First-principles data

At the vdW-DF-C09 level, Nb substituting for W in WMoS2Se2 [P-3m1] (1 in 6) (remark: doubtful) shows a total spin magnetic moment of the cell of 0.266 μ_B and a largest on-site spin moment of 0.057 μ_B.
According to LDA, the (110) surface of 3C-SiC [F-43m] (9.2 Å film, hydrogen-capped) has a surface formation energy with respect to the bulk and H2 molecules of -0.175 J m⁻².
According to PBE+D3(BJ), BiAsSe2Te [R3m] has a conduction-band effective mass of 0.12 m_e.
According to PBEsol, the (100) surface of rutile WO2 [P42/mnm] (10.0 Å film) has a vacuum work function of 6.0 eV. Experimentally, WO2 (P21/c) has a work function of 4.95 eV.
At the LDA level, a (100)-oriented PtZrSi2 surface [Pmn2_1] (8.1 Å thick film) shows a density of states within about 0.2 eV of the Fermi energy of 0.387 states/eV per atom.
At the revTPSS level, a (11-20)-oriented ordered Mg0.5Hg0.5Te surface [R3m] (6.9 Å thick film) shows a CBM depth below vacuum of 3.9 eV.
At the PBEsol level, a neutral vacancy on the germanium sublattice (VGe) in a sheet of GeBi2Te4 (periodic cell with 28 atoms) (remark: doubtful) shows a total spin magnetic moment of the cell of 0.212 μ_B and a largest on-site spin moment of 0.024 μ_B.
According to LDA, Fe substituting for In (next to 1 As and 3 P) in In2AsP [P3m1] (1 in 18) (remark: doubtful: it includes the strain energy of another functional's geometry) has a substitution energy of 1.8 eV.
At the PBE level, the (11-20) surface of SnCSi6 [R3m] (11.3 Å film) shows a vacuum work function of 4.2 eV.
According to PBE0@PBE, the (11-20) surface of InAl2P2As [P3m1] (10.0 Å film) has a valence band maximum below the vacuum level of 6.2 eV.
At the PBEsol level, LaScGe2Si2 [P2] shows a density of states within about 0.4 eV of the Fermi energy of 0.459 states/eV per atom.
At the PBE level, WMo [P2/m] (remark: doubtful: it includes the strain energy of another functional's geometry) shows an E_form of 0.0 eV per atom.
At the SevenNet-l3i5 (machine-learned potential) level, Au3In [Pmmn] shows an E_form of -0.1 eV per atom.
According to PET-OMat-S (machine-learned potential), Pr3LaMg8 [P-4m2] has a transverse wave speed c_T in a polycrystalline solid of 1.963 km/s and a Θ_D (elastic) of 216.4 K.
At the PBE level, NiCuAl [P3m1] shows a wavenumber of the lowest-lying optical phonon at the Brillouin zone centre (negative if imaginary) of 105.0 cm⁻¹.
At the PBEsol level, a neutral Li vacancy (next to 4 Ga and 4 Li) in Li2RhGa [F-43m] (32-atom cell) shows an average outward movement of the atoms coordinating the defect site of -0.136 angstrom and a largest displacement magnitude among host-lattice atoms of 0.179 angstrom.
At the PBE0@PBE level, ZnMgSiGeO6 [R3] shows a calculated largest E_g near the Fermi energy of 5.995 eV and a calculated highest occupied to lowest unoccupied eigenvalue gap of 5.995 eV.
At the PBE level, RuCoSi2 [P21] shows a magnetic moment of 0.2 μB per atom.
According to rev-vdW-DF2, MoWSe2Te2 [P-6m2] has an elastic constant C13 of 12.27 GPa, an elastic constant C33 of 50.18 GPa, an elastic constant C44 of 19.29 GPa and a Hill-averaged Poisson ratio of 0.195.
According to PBE+SOC, a (001) film of ZrO2 (about 8 Å thick, with S for the outermost O) has a CBM depth below vacuum of 5.0 eV.
At the PBE+D3(BJ) level, a chlorine atom occupying a sulfur lattice site (ClS) in WTaSSe3 [P3m1] (1-in-4 replacement) shows a density of states within about 0.4 eV of the Fermi energy of 0.273 states/eV per atom.
At the PBE level, a (010)-oriented SiO2 surface [Cc] (8.8 Å thick film) shows a CBM depth below vacuum of 4.9 eV. In the lab, SiO2 (amorphous) shows an electron affinity of 0.9 eV (300 K, approximate).
According to LDA, a neutral Te vacancy (next to 3 P) in a sheet of AsPTe3 (30-atom cell, from the pure elements) has a formation enthalpy of 1.8 eV.
According to PBE, a neutral vacancy on the scandium sublattice (VSc) (site 2 of 3) in AlIn3Sc3N7 [Cm] (periodic cell with 28 atoms) (remark: doubtful: the moment doesn't fit the electron count, so bands are partly filled on this k-mesh) has a total spin magnetic moment of the cell of 1.114 μ_B and a largest on-site spin moment of 0.389 μ_B.
At the PBEsol level, neutral germanium on the carbon site (GeC) (site 2 of 3) in SnSi4C3Ge2 [P3m1] (periodic cell with 30 atoms) shows an average outward movement of the atoms coordinating the defect site of 0.332 angstrom and a largest displacement magnitude among host-lattice atoms of 0.524 angstrom.
At the PBEsol level, the (11-20) surface of Sn2SSe [R-3m] (8.3 Å film) shows a mean nearest-neighbour (NN) spacing of 2.668 angstrom, a geometric slab thickness excluding atomic radii of 6.346 angstrom and a minimum interatomic distance of 2.632 angstrom.
According to HSEsol, a (11-20)-oriented CuScS2 surface [P3m1] (7.4 Å thick film) has a calculated smallest direct gap of 2.455 eV. Experiment gives bulk CuScS2 (P3m1) a smallest direct gap of 2.3 eV (optical absorption).
According to HSE06, a (010)-oriented orthorhombic SnS surface [Pnma] (8.1 Å thick film) has a CBM depth below vacuum of 3.8 eV. Measurements on SnS (Pnma) find an electron affinity of 3.65 eV (single crystal, 300 K, XPS and IPES).
According to PBEsol, a (100)-oriented SbVO4 surface [I-4m2] (3.9 Å thick film) has a surface energy of -0.2 J m⁻².
At the PBE0@PBE level, a selenium atom occupying a tellurium lattice site (SeTe) (site 3 of 6) in a sheet of Bi3SbTe6 (1-in-12 replacement) shows a calculated largest E_g near the Fermi energy of 1.749 eV and a calculated highest occupied to lowest unoccupied eigenvalue gap of 1.749 eV.
At the PBEsol level, the (010) surface of HfSiO4 [Cmmm] (9.8 Å film) shows a valence band maximum below the vacuum level of 6.8 eV.
According to PBE, a (001)-oriented theta-Al2O3 surface (22.0 Å thick film) has a calculated E_g of 2.8 eV. When bulk Al2O3 (θ, C2/m) is measured, the band gap is 7.4 eV.